Task: estimate the EAM (force field) result for elemental magnesium (Mg) in R-3m.
Answer: volume 23 Å³ per atom
When Mg (P63/mmc) is measured, the volume is 23.79 Å³/atom (diffraction).